GGA-PBEsol run on monoclinic Rb6ClBr5 (space group No. 12), +0.5% (100) biaxial strain finished: E(ε) − E(0) = 0.137 meV per atom, half-trace of the in-plane stress tensor (compression negative) = 0.173 GPa
GW (G0W0 from PBE) run on monoclinic ZrPtS4 (space group No. 10) finished: calculated band gap = 1.3 eV
GGA-PBEsol run on cubic Cr3Ir (space group No. 223), -0.8% [110] uniaxial strain finished: mean atomic volume = 12 Å^3/atom [experimental value: unstrained Cr3Ir (Pm-3n): volume = 12.71 Å³/atom (diffraction)]
GGA-PBEsol run on hexagonal Ge3Hf3N8 (space group No. 174), -3% (0001) biaxial strain finished: direction-averaged hole mass m_h (harmonic mean) = 1.415 m_0
r²SCAN run on tetragonal GeGa2Se2Te2 (space group No. 119) finished: mean atomic volume = 25 Å^3/atom
GGA-PBEsol run on NiAs-type nickel bismuthide, -1.6% (11-20) biaxial strain finished: perpendicular strain ε_⊥ along the (11-20) normal = 1.753 %
LDA run on orthorhombic InGa2As2Sb (space group No. 44), +2% (001) biaxial strain finished: mean atomic volume = 26 Å^3/atom
PBE+D3(BJ) run on orthorhombic TaW2ZrS8 (space group No. 25) finished: enthalpy of formation = -1.1 eV/atom
GGA-PBEsol run on rhombohedral PtCu4Al2 (space group No. 160), ε = +1.6% along [0001], all other strain components zero finished: mean NN distance = 2.560 angstrom, minimum distance from Pt to its nearest neighbors = 2.656 angstrom, maximum distance from Pt to its first-shell neighbors = 2.704 angstrom
MACE-MPA-0 (machine-learned potential) run on stannite copper zinc germanium selenide (space group No. 121), +1% (001) biaxial strain finished: mean atomic volume = 23 Å^3/atom [experimental value: unstrained Cu2ZnGeSe4 (I-42m): volume = 21.73 Å³/atom (diffraction)]
LDA run on trigonal Ga6N3P2As (space group No. 156), +2.4% (0001) biaxial strain finished: average DOS within approximately ±0.4 eV of the Fermi level = 0.069 states/eV per atom
GGA-PBEsol run on hexagonal germanium dioxide finished: cell parameter a = 4.988 angstrom, c = 5.692 angstrom, ρ = 4.250 g cm⁻³, mean NN distance = 1.754 angstrom [experimental value: a = 4.984, c = 5.648 Å (α-quartz type), density = 4.228 g/cm³ (hexagonal, α-quartz type)]
GGA-PBE run on Hf4Al2CN (space group P-3m1), -0.8% biaxial strain in the (0001) plane finished: cell parameter a = 3.216 angstrom, c = 14.40 angstrom, ρ = 10.22 g cm⁻³, mean NN distance = 2.428 angstrom, minimum distance from Al to its nearest neighbors = 2.960 angstrom, maximum distance from Al to its first-shell neighbors = 3.216 angstrom
PBE0 run on trigonal ZrHf2S4Se2 (space group No. 156), +0.5% (0001) biaxial strain finished: calculated band gap = 1.9 eV
HSEsol run on BiSbSeTe2, sheet (remark: doubtful) finished: ionization energy = 5.7 eV
SevenNet-l3i5 (machine-learned potential) run on orthorhombic Hf2ZrNbO8 (space group No. 38) finished: mean atomic volume = 11 Å^3/atom
GGA-PBE run on rhombohedral TiCrC2 (space group No. 166) (remark: doubtful) finished: average DOS within approximately ±0.4 eV of the Fermi level = 0.585 states/eV per atom
SCAN run on tetragonal Nb2S5 (space group No. 139) finished: average DOS within approximately ±0.2 eV of the Fermi level = 0.405 states/eV per atom
LDA+SOC run on cubic CdAu3 (space group No. 221) (remark: doubtful) finished: average DOS within approximately ±0.2 eV of the Fermi level = 0.338 states/eV per atom, Fermi-surface average of v_F = 10.52 10⁵ m/s
GGA-PBE run on hcp magnesium, relaxed from hcp finished: Debye characteristic temperature from elastic data = 408.6 K [experimental value: Debye temperature = 400 K (compiled low-temperature limit)]
PET-OMAD-S (machine-learned potential) run on hexagonal W6HgSiSe6 (space group No. 174) finished: lowest ω_opt(Γ) (< 0 if imaginary) = -120.6 cm⁻¹
SevenNet-l3i5 (machine-learned potential) run on tetragonal ZrSiC2 (space group No. 123) (remark: doubtful: it relaxed to a cell whose proportions differ from the given one's by over 8%; without LO-TO splitting) finished: highest-frequency Γ mode without LO–TO splitting = 729 cm⁻¹
HSEsol run on monoclinic zinc gallium selenide (space group No. 5) finished: calculated band gap = 2.4 eV [experimental value: ZnGa2Se4 (phase not stated): band gap = 2.2 eV (298 K, approximate value)]
vdW-DF-cx run on ZrSeTe, sheet, +3% biaxial strain in its plane (remark: doubtful) finished: ionization energy = 5.0 eV